cubic NaHg [Pm-3m] | DFT-r2SCAN | volume per atom: 24.7 Å^3/atom [observed: NaHg (Cmcm): volume = 25.26 Å³/atom (diffraction)]
rhombohedral La4Se3 [R-3m] | rev-vdW-DF2 | lowest ω_opt(Γ) (< 0 if imaginary): 47.10 1/cm